Computed values

With DFT-r2SCAN, we obtain for chalcopyrite CuInSe2 (space group I-42d) (+0.8% uniaxial strain along [110]) a cell volume per atom of 24.6 Å^3/atom. Measurements on unstrained CuInSe2 (I-42d) find a volume of 24.30 Å³/atom (293 K, diffraction).